crystal & space group & theory & result & measured \\
\hline
Ba$_2$CoH$_5$ & I4mm, no. 107 & r²SCAN & computed bandgap 0.00 eV & - \\
TmWIr$_6$ & P4/mmm, no. 123 & the Hubbard-I limit (on PBEsol, with multiplets scaled to measurement) & f-ion oxidation state (Hubbard-I) 3; valence-band-to-f charge-transfer energy in the Hubbard-I approximation 3.1 eV & - \\
AlAsO$_4$ & P3$_1$21, no. 152 & r²SCAN & heat of formation -2.17 eV atom⁻¹ & formation enthalpy -1431.1 kJ/mol, or -2.4721 eV/atom (298.15 K) \\
Mn$_3$GaN & Pm$\bar{3}$m, no. 221 & r²SCAN & maximum atomic magnetic moment μ$_{max}$ 3.16 μB; magnetic polarization J 0.64 T; absolute DOS spin polarization at E$_F$ 13 %; E(lowest non-FM order) − E(FM) -108 meV per magnetic atom & ordered moment 2.34 μB (cubic, for Mn, 4.2 K) \\